First-principles data

Ti5VIr6 intermetallic (#71); r2SCAN; formation energy -0.93 eV per atom
chalcopyrite-type CuPN2; derived from HSE06, and from the study of doping limits (r2SCAN, against HSE06's band edges); span between the two doping limits 2.33 eV
Tl2LaCl5 (Pnma); r2SCAN+U ΔSCF; Stokes shift of Ce³⁺ 0.14 eV
yttrium hafnium nitride YHf2N3 (#164), (10-12) face; r2SCAN; adsorption energy of whole H2O in r2SCAN -0.71 eV
cadmium zinc telluride CdZn2Te3 (#9); a search for surface states (r2SCAN+rVV10) (remark: may differ on a face or cut of like energy); calculated reach of empty surface states into the gap 0.00 eV; calculated reach of filled surface states into the gap 0.00 eV; calculated part of the gap that surface states fill 0.00 eV
scandium zirconium nitride Sc4ZrN4 (#87), (001) face; r2SCAN; surface energy 1.38 J/m²
scandium tantalum germanide ScTaGe (#129); r2SCAN+rVV10; shear modulus 52 GPa; Young's modulus 139 GPa
strontium calcium palladium oxide Sr24Ca7PdO32 (#160); r2SCAN; shear modulus 60 GPa; Young's modulus 147 GPa
MnIr4 intermetallic (#87), (121) face; r2SCAN; surface energy 2.31 J/m²
CaGa2B2O7 (#63); r2SCAN; shear modulus 37 GPa; Young's modulus 98 GPa
PuPb3 (Pm-3m), (111) surface; RPBE; adsorption energy of OH by RPBE -0.96 eV
silver cadmium gallium telluride AgCd2GaTe4 (#121); r2SCAN+rVV10; volume 32.4 Å³ per atom
strontium tin oxide Sr6SnO8 (#225); r2SCANh; formation energy -2.78 eV per atom
potassium titanium sulfide K2TiS3 (#15); r2SCAN; formation energy -1.60 eV per atom
Dy3Al (P63/mmc); r2SCAN; shear modulus 33 GPa; Young's modulus 82 GPa
(112)-oriented infinite-layer CaCuO2 surface; r2SCAN+rVV10; ionization energy 4.78 eV
Sc8RuSi7O28 (#8); r2SCAN0; volume 11.6 Å³ per atom
zirconium tin oxide Zr5Sn3O (#193); PBEsol; bulk modulus 133 GPa
rocksalt LaP; r2SCAN; volume 28.0 Å³ per atom; vs measured: volume 27.34 Å³/atom (diffraction)
SrAlSiN3 (P21); HSE06; formation energy -1.33 eV per atom
strontium cobalt ruthenium oxide SrCoRuO5 (#15); r2SCAN; magnetic moment 0.12 μB per atom
cubic BaSnO3 (#221); r2SCAN for the defects, against the other code's G0W0 band edges; p-type doping limit above G0W0's valence-band top 1.18 eV; n-type doping limit below G0W0's conduction-band bottom -1.62 eV
barium platinum sulfide BaPt2S3 (#92), face: (0 0 1); a search for surface states (r2SCAN); calculated gap at the face 0.00 eV
KGeSb (#186); r2SCAN; bulk modulus 29 GPa